First-principles data

orthorhombic CoAgIr (space group Imm2); PET-OMat-S (machine-learned potential); volume 14.8 Å³ per atom
tetragonal Lu2Pd2Pb (space group P4/mbm); r2SCAN; volume 21.4 Å³ per atom [measured: volume = 21.07 Å³/atom (diffraction)]
zinc blende boron arsenide; PBEsol; volume 13.7 Å³ per atom [measured: volume = 13.63 Å³/atom (diffraction)]
triclinic Sr5Sb2PO12 (space group P-1); PBEsol; volume 13.7 Å³ per atom